Calculated properties

formula, symmetry, case, experiment, theory, result
orthorhombic Ni1 Sc1 Sn1, Pnma, -, volume 18.03 Å³/atom (diffraction), GGA-PBE, volume 18 A^3/atom
cubic Cl8 Li6 Mn1, Fm-3m, -, -, PET-OMat-S (machine-learned potential), G_Hill 17.04 GPa; VRH-averaged elastic modulus E 42.02 GPa; single-crystal elastic constant C11 42.53 GPa; single-crystal elastic constant C12 18.08 GPa; single-crystal elastic constant C44 21.28 GPa; Poisson's ratio (Voigt–Reuss–Hill average) 0.233
rhombohedral CoAl (cobalt aluminide), R-3m, -1% (0001) biaxial strain, -, DFT-LDA, total magnetic moment per atom 0.6 μB/atom
tetragonal ZrGeO4 (zirconium germanate), P-4m2, -, -, MACE-MPA-0+D3(BJ) (machine-learned potential), formation energy -2.5 eV per atom
cubic Cd1 O6 Os1 Sr2, Fm-3m, -, -, GGA-PBEsol, DOS near EF (about ±0.2 eV) 0.397 states/eV per atom; electron spin polarization in an energy window around EF 93.56 %; largest local spin magnetic moment μ_spin 1.291 Bohr magnetons
trigonal Mo2 Re1 S8 W1, P3m1, -2% (0001) biaxial strain, -, optB88-vdW, total magnetic moment per atom 0.0 μB/atom
tetragonal Cu1 O4 Y2, I4/mmm, under an applied pressure of 4 GPa, -, GGA-PBEsol, volume strain εV -2.410 %
tetragonal Bi1 Fe1 O2 S1, P4mm, uniaxial strain ∥ [110]: +3%, -, PET-OMat-S (machine-learned potential), strain energy 7.730 meV atom⁻¹; axial stress under uniaxial loading (tensile positive) 4.942 GPa